Computed values

Sr2Sb2O2Se3 in #12
functional: DFT (r2SCAN)
V/N: 24.0 A^3/atom
expt.: Sr2Sb2O2Se3 (P21/c): volume = 24.05 Å³/atom (295 K, diffraction)

CsAg3Se2 in #12
functional: r2SCAN+rVV10
V/N: 25.6 A^3/atom
expt.: volume = 26.02 Å³/atom (diffraction)